Simulation summary

* As2TeS2 in Cc: optB86b-vdW V/N 27.6 A^3/atom
* TaIn2O5 in Pc: r2SCAN meta-GGA V/N 13.7 A^3/atom
* Fe6BP2 in P-62m: revTPSS V/N 10.1 A^3/atom
* TaNiBa2O6 in Fm-3m: r2SCAN meta-GGA V/N 13.0 A^3/atom
* Cu4OI2 in C2: r2SCAN+rVV10 V/N 20.6 A^3/atom
* AsTeCl in F-43m: r2SCAN+rVV10 V/N 27.9 A^3/atom
* InPd9Ni6 in P4/mmm: r2SCAN meta-GGA V/N 13.7 A^3/atom
* InZrSbO6 in P42nm: r2SCAN+rVV10 V/N 12.4 A^3/atom
* AlCd4PTe4 in I-4: r2SCAN+rVV10 V/N 31.6 A^3/atom
* CrTi2N3 in Immm: r2SCAN meta-GGA V/N 9.3 A^3/atom
* Si3O4N2H2 in I-42m: r2SCAN+rVV10 V/N 14.6 A^3/atom
* Hf(CO3)2 (hafnium(IV) carbonate) in Pbcn, spin polarization neglected: r2SCAN+rVV10 V/N 12.9 A^3/atom
* CF-type calcium monoaluminate: r2SCAN meta-GGA V/N 9.4 A^3/atom; vs experiment: CaAl2O4 (P21/c): volume = 12.73 Å³/atom (diffraction)
* AgGeF3 in Pa-3: r2SCAN meta-GGA V/N 16.4 A^3/atom
* Au3LaC3 in P-3m1: r2SCAN meta-GGA V/N 17.5 A^3/atom
* AgMoPO4F2 in P-1: r2SCAN+rVV10 V/N 13.4 A^3/atom
* Nb4V3Mn11 in P4/mmm: r2SCAN meta-GGA V/N 14.9 A^3/atom
* MgPdC in P4/mmm: r2SCAN meta-GGA V/N 14.2 A^3/atom
* NiBaN in Pnma: GGA-PBEsol V/N 19.6 A^3/atom
* rocksalt zirconium(IV) carbide, spin polarization neglected: r2SCAN meta-GGA V/N 13.1 A^3/atom; vs experiment: ZrC (Fm-3m): volume = 12.98 Å³/atom (298 K, diffraction)
* RuIn2O5 in P-3m1: r2SCAN meta-GGA V/N 12.7 A^3/atom
* CuScSi in P-62m: r2SCAN meta-GGA V/N 15.4 A^3/atom
* t-hafnium(IV) oxide: r2SCAN+rVV10 V/N 11.0 A^3/atom; vs experiment: HfO2 (P21/c): volume = 11.53 Å³/atom (diffraction)
* Nb18Fe4O51 in C2/m: r2SCAN meta-GGA V/N 13.6 A^3/atom
* TaGaO2 in Cmmm, spin polarization neglected: r2SCAN meta-GGA V/N 15.6 A^3/atom
* NiScAs in P-62m: r2SCAN+rVV10 V/N 15.0 A^3/atom
* CdPt in P2_13: r2SCAN+rVV10 V/N 17.4 A^3/atom
* Rh2Mg3Sb4 in P1: r2SCAN+rVV10 V/N 23.0 A^3/atom
* Al4Fe5 in I4/mmm: r2SCAN meta-GGA V/N 12.9 A^3/atom
* NbAuSbTe4 in Cc: r2SCAN+rVV10 V/N 29.4 A^3/atom
* WSnSr2O6 in P2_1/c: r2SCAN meta-GGA V/N 14.6 A^3/atom
* RuGa2OS2 in Cm: r2SCAN+rVV10 V/N 16.8 A^3/atom